Simulation summary

PdSeS in P21/c, -1.6% biaxial strain in the (010) plane by PBEsol -> calculated bandgap 0.25 eV [expt.: unstrained PdSeS (alloy, Pbca): band gap 0.65 eV]
InScZnO4 in R3m, under 8 GPa by LDA -> calculated bandgap 2.06 eV
ScSb3Se4Te2 in R3m, -1% biaxial strain in the (0001) plane by PBE+D3(BJ) -> calculated bandgap 0.46 eV
w-BN by GW (G₀W₀@PBE) -> calculated bandgap 6.74 eV [expt.: BN (phase not stated): band gap 6.0 eV (indirect)]
YCuTe2 in P3m1, (10-10) in-plane biaxial strain of +2.4%, no out-of-plane cell relaxation by PBE0 -> calculated bandgap 1.89 eV [expt.: unstrained YCuTe2 (low-temperature trigonal, P-3m1): band gap 0.6 eV (ceramic)]
Fe3Li3Se4 in Cm by PBE (remark: not the ground state) -> calculated bandgap 0.00 eV
La2Pd4Ga3Al3 in P6/mmm, +1% equibiaxial strain in (10-10) by PBE -> calculated bandgap 0.00 eV
In7P2As5 in R3m by r²SCAN -> calculated bandgap 0.29 eV